Simulation summary

DFT (PBEsol) predicts that 4H-silicon carbide (remark: doubtful: it includes the strain energy of another functional's geometry) has an E_f of -0.3 eV per atom. In experiments on SiC (P63mc), the formation enthalpy is -66.6 kJ/mol (4H). GFN1-xTB (tight binding) gives AlGa3N4 (P3m1) (-2.25% uniaxial strain along [11-20], other dimensions held) a strain energy of 3.630 meV atom⁻¹ and a longitudinal stress in uniaxial tension (+) or compression (−) of -4.104 GPa. PET-MAD-S 1.6 (machine-learned potential) predicts that TiMoN2 (Pmm2) has a B_0 of 251 GPa. rVV10 gives HfSnSe2Te2 (P2/m) (on the lattice of HfPtSe2Te2) a DOS within ~0.2 eV of E_F of 0.430 states/eV per atom. DFT (PBEsol) gives ordered In₀.₅Al₀.₅N (P3m1) (-1% biaxial strain parallel to (112̄0)) (remark: doubtful) a ⟨ε_∞⟩ of 6.232. GW (G0W0@PBE) predicts that B1 aluminum nitride (-2% biaxial strain parallel to (111)) has a theoretical band gap E_g of 6.2 eV. As measured, unstrained AlN (P63mc) has a band gap of 6.02 eV. DFT (r2SCAN) gives InAu₃O₂ (indium gold oxide) (Pmma) (uniaxial [001] strain of +1.5%) an a of 7.560 angstrom, a cell length b of 6.106 angstrom, a c of 5.033 angstrom, a calculated density of 10.54 g/cm³, an average nearest-neighbour interatomic distance of 2.095 angstrom and a minimum distance from In to its nearest neighbors of 2.386 angstrom. SevenNet-l3i5 (machine-learned potential) gives barium zirconate (BaZrO₃) (P6₃/mmc) an average volume per atom of 16 Å^3/atom. In experiments on BaZrO3 (Pm-3m), the volume is 14.73 Å³/atom (diffraction).